Simulation summary

Formula	Space group	System	experiment	Functional	Result
MoH2	P63mc	-	-	r2SCAN	B_0 208 GPa
Pb3Ga10GeO20	C2/m	-	-	r2SCAN	enthalpy of formation -1.93 eV/atom
NbNiAs₂	Pnma	-	volume 15.42 Å³/atom (diffraction)	r2SCAN	volume 16.3 Å^3/atom
YCr₄P₂	P4₂/mnm	-	-	r2SCAN	enthalpy of formation -0.61 eV/atom
DyPt₂B	P6₂22	-	-	PBE	volumetric mass density 14.21 g cm⁻³; formation energy ΔE_cp relative to the most competing phases -70 meV/atom; N(E_F) 0.22 per eV per atom
CsICl₂	Pbcn	-	-	r2SCAN+rVV10	computed E_gap 2.69 eV
RbAuCl₃	P4₂/mnm	-	-	r2SCAN+rVV10	magnetization M 0.00 Bohr magnetons per atom
In₂SnCl₆	Fm3̄m	-	-	HSEsol	computed E_gap 2.76 eV
NaBO₂	P2₁/c	-	NaBO2 (R-3c): formation enthalpy -977 kJ/mol (298.15 K)	r2SCAN	enthalpy of formation -2.39 eV/atom
Cs₄BTe₂I₃	C2/m	-	-	r2SCAN	magnetization M 0.00 Bohr magnetons per atom
RbKPb₂S₃	Cc	-	-	HSE06	computed E_gap 2.49 eV
MgNi₄In	F4̄3m	-	-	PBE	volume 13.6 Å^3/atom
Ba₃PbO₅	P4/mmm	-	-	r2SCANh	enthalpy of formation -2.30 eV/atom
NaMnCl₃	P6̄c2	-	NaMnCl3 (ilmenite type, R-3): density 2.62 g/cm³ (293 K, immersion in toluene)	r2SCAN+U	volumetric mass density 2.49 g cm⁻³
NaLiGeO₃	C2/m	-	-	r2SCAN	enthalpy of formation -2.01 eV/atom
SrIr2In3	P6/mmm	no spin	-	r2SCAN	volumetric mass density 10.35 g cm⁻³; cohesive energy of the solid 4.24 eV/atom; N(E_F) 0.68 per eV per atom